Simulation summary

formula & space group & case & method & remark & calculated energy gap [eV] & measured \\
\hline
Cs₂AgInI₆ double perovskite & - & - & DFT-r2SCAN & - & 0.00 & - \\
tetragonal ordered Sn₀.₅Ge₀.₅C₇ & P4̄m2 & (001) plane strained biaxially by +1% & DFT-PBE & - & 1.67 & - \\
trigonal Sc₂GaAlN₄ & P3m1 & (0001) plane strained biaxially by -3% & DFT (LDA) & - & 2.74 & - \\
Mg3Al2N4 & C2/c & +2.4% uniaxial strain along [100] & r²SCAN0 & - & 5.20 & - \\
rhombohedral Li₂TaNbO₆ & R3̄ & - & HSE06@PBE & - & 4.72 & - \\
monoclinic ordered Ge₀.₂₅Si₀.₇₅O₂ & C2/m & (100) plane strained biaxially by +0.5% & HSE06@PBE & - & 5.81 & - \\
Ga4AsP3 & P-43m & - & GW (G0W0@PBE) & - & 1.83 & GaP0.75As0.25 (alloy, F-43m): band gap 2.12 eV (300 K, indirect, single-crystal epitaxial film, optical measurement) \\
trigonal CdHgSTe & P3m1 & +2.4% strain along [0001], no Poisson relaxation & DFT-PBEsol & - & 0.00 & - \\
SnSiO4 & Cmmm & -0.8% biaxial strain in the (100) plane & HSE06@PBE & - & 3.79 & - \\
orthorhombic Ga₂Al₂P₃As & Amm2 & - & HSE06@PBE & - & 2.08 & - \\
tetragonal Sr₂MnFeO₆ & P4/mmm & - & DFT-PBE & - & 0.00 & - \\
trigonal ordered GaTe₀.₅Se₀.₅ & P3̄m1 & +3.6% biaxial strain in (0001), no Poisson relaxation & r²SCAN+D3(BJ) & doubtful: the gap is so narrow that the bands may be crossed or inverted & 0.12 & GaTe0.5Se0.5 (alloy, monoclinic, C2/m): band gap 1.8 eV (nanostructure, photoluminescence) \\
tetragonal Ru₂Ge₃ & - & +1.5% biaxial strain in (001), no Poisson relaxation & mBJ & - & 0.29 & unstrained Ru2Ge3 (high-temperature, P-4c2): band gap 0.34 eV (thermal gap) \\
cubic thallium lead triiodide & Pm3̄m & at 2 GPa & DFT-HSE06 & - & 1.63 & TlPbI3 (Cmcm) at ambient pressure: band gap 2.25 eV (single crystal) \\
tetragonal Fe₂Si₃ & P4̄c2 & - & DFT-PBEsol & - & 0.20 & - \\
tetragonal IrPtAl₂ & P4/mmm & (001) plane strained biaxially by +3% & WC & - & 0.00 & - \\
rutile niobium(IV) oxide & - & - & TPSS & - & 0.00 & NbO2 (I41/a): band gap 0.88 eV \\
vacancy-ordered double perovskite Rb2PtCl6 & Fm-3m & on the lattice of Cs2PtCl6 & HSE06@PBE & - & 3.43 & - \\
tetragonal ZrSi₂Ge₃ & I4̄m2 & - & DFT-PBE & - & 0.00 & - \\
hexagonal CuIn₂SnO₆ & P6̄m2 & at 20 GPa & DFT-HSE06 & - & 0.00 & - \\
orthorhombic NaLiCu₂Se₂ & Immm & (001) plane strained biaxially by +1% & DFT-r2SCAN & - & 1.12 & - \\
monoclinic Ga₆Al₂NP₇ & Pm & +1.6% biaxial strain in (100), no Poisson relaxation & HSE06@PBE & - & 1.39 & - \\
rhombohedral ordered CdS₀.₅Se₀.₅ & R3m & - & DFT-r2SCAN & - & 1.00 & - \\
lime (CaO) & - & - & GW (G0W0@LDA) & - & 6.17 & optical gap 6.9 eV (at an unstated temperature) \\